{"formula": "ordered Mg0.25Zn0.75Se", "sg": "I-42m, tetragonal", "case": "point defect Ag_Zn (site 1 of 2), site fraction 1/12", "xc": "HSE", "remark": "doubtful: differences from other cells or methods may come from unequal k-meshes, smearings or other settings", "calculated largest energy gap near the Fermi level [eV]": 2.025}
{"formula": "C1 Sb2 Ti4", "case": "(001) film, ~14 Å thick, indexed on the ordered crystal's axes, outermost Ti replaced by Hf", "xc": "GGA-PBEsol", "workfunction [eV]": 3.61}
{"formula": "Al1 Rh2 W1", "sg": "P4/mmm, tetragonal", "xc": "GGA-PBEsol", "electronic density of states near the Fermi level (within about 0.4 eV) [states/eV per atom]": 0.381}
{"formula": "Al3 Ni2 Ru3 Ti2", "sg": "P4mm, tetragonal", "xc": "PET-OMat-S (machine-learned potential)", "Voigt–Reuss–Hill shear modulus [GPa]": 96.63, "VRH-averaged elastic modulus E [GPa]": 245.9, "stiffness matrix element C11 [GPa]": 308.4, "stiffness matrix element C12 [GPa]": 121.8, "stiffness matrix element C13 [GPa]": 108.5, "stiffness matrix element C33 [GPa]": 325.9}
{"formula": "Rh1 Ru1 Sn1 Zn1", "sg": "F-43m, cubic", "case": "(110) surface, 4.4 Å thick layer", "xc": "r²SCAN", "workfunction [eV]": 4.70}
{"formula": "As1 In3 N2", "sg": "P3m1, trigonal", "case": "point defect Sn_As (site 2 of 2), site fraction 1/6", "xc": "r²SCAN", "remark": "doubtful", "energy of substitution [eV]": 1.37}
{"formula": "Cd1 Hg4 Se2 Te3", "sg": "R3m, rhombohedral", "case": "(11-20) surface, 4.5 Å thick layer", "xc": "HSE", "E_vac − E_VBM [eV]": 5.68}
{"formula": "Ag2 Cu7", "sg": "I4/mmm, tetragonal", "xc": "MEAM (force field)", "remark": "doubtful: it relaxed to a cell whose proportions differ from the given one's by over 8%", "atomic volume [Å3/atom]": 12.9}
{"formula": "Ir3 Y1", "sg": "C2/m, monoclinic", "xc": "PET-OMAD-S (machine-learned potential)", "remark": "without LO-TO splitting", "highest-frequency Γ mode without LO–TO splitting [cm-1]": 239}
{"formula": "Nb2 Ru3 Ti1", "sg": "P-3m1, trigonal", "case": "(10-10) surface, 11.4 Å thick layer", "xc": "HSE", "workfunction [eV]": 3.82}
{"formula": "Bi2 Sb4 Se3 Te6", "sg": "Cm, monoclinic", "case": "sheet, 2-layer-thick film", "xc": "HSE06+D3(BJ)", "calculated band-gap energy [eV]": 0.80}
{"formula": "VNiGe", "sg": "P21/m", "case": "(001) surface, 13.4 Å film", "xc": "GGA-PBEsol", "electronic density of states near the Fermi level (within about 0.2 eV) [states/eV per atom]": 0.762}
{"formula": "Al2 In1 N1 P2", "sg": "Imm2, orthorhombic", "xc": "HSE", "a-axis lattice constant [Å]": 3.764, "cell parameter along the b axis [Å]": 11.05, "lattice parameter c [Å]": 5.254, "density [g/cm3]": 3.719, "mean NN distance [Å]": 2.096, "smallest interatomic separation [Å]": 1.874}
{"formula": "Ag1 Cu1 In2 Te4", "sg": "I-42m, tetragonal", "case": "(100) surface, 15.8 Å thick layer", "xc": "PET-OMat-S (machine-learned potential)", "γ_surf [J/m²]": 0.56}
{"formula": "Cu4 Y3 Zn2", "sg": "C2/m, monoclinic", "case": "(010) surface, 6.4 Å thick layer", "xc": "LDA", "workfunction [eV]": 3.91}
{"formula": "C3 N3 Si2 Ti8", "sg": "P-3m1, trigonal", "case": "point defect Sn_Si, 16.7% Sn doping", "xc": "r2SCAN+SOC", "electronic density of states near the Fermi level (within about 0.4 eV) [states/eV per atom]": 0.323}
{"formula": "Ag3 P1 Te4", "sg": "Pmn2_1, orthorhombic", "case": "(110) surface, 11.3 Å thick layer", "xc": "HSE", "calculated band-gap energy [eV]": 1.44}
{"formula": "Cs2TcBr6", "sg": "Fm-3m", "case": "(110) surface, 14.8 Å film", "xc": "HISS", "workfunction [eV]": 6.26}
{"formula": "Se3 V2", "sg": "Cm, monoclinic", "case": "(010) surface, 20.6 Å thick layer", "xc": "GGA-PBEsol", "mean NN distance [Å]": 2.419, "film thickness (nucleus to nucleus) [Å]": 19.48, "smallest interatomic separation [Å]": 2.344}
{"formula": "Br3 In1 Sn1", "sg": "R-3, rhombohedral", "case": "(11-20) surface, 7.8 Å thick layer", "xc": "HSE", "remark": "doubtful: it includes the strain energy of another functional's geometry", "γ_surf [J/m²]": 0.05}
{"formula": "As1 F5 Fr2 O1", "sg": "I4mm, tetragonal", "case": "(100) surface, 6.4 Å thick layer", "xc": "LDA", "remark": "doubtful: it includes the strain energy of another functional's geometry", "γ_surf [J/m²]": 0.16}
{"formula": "tantalum diselenide", "sg": "R-3m, rhombohedral", "case": "sheet, 2-layer-thick film", "xc": "vdW-DF2", "workfunction [eV]": 5.08, "observed": "TaSe2 (P63/mmc): work function 5.5 eV (film, 4 layers, in-situ ultraviolet photoemission)"}
{"formula": "As1 Sb3 Te3", "sg": "Pm, monoclinic", "xc": "MS0", "remark": "doubtful: it includes the strain energy of another functional's geometry", "mixing energy relative to Sb4Te3 and As4Te3 in the R-3m structure [meV atom⁻¹]": 5.568}
{"formula": "Al2 Ce1 Ge2", "sg": "P-3m1, trigonal", "case": "(11-20) surface, 6.4 Å thick layer", "xc": "GGA-PBEsol", "workfunction [eV]": 3.71}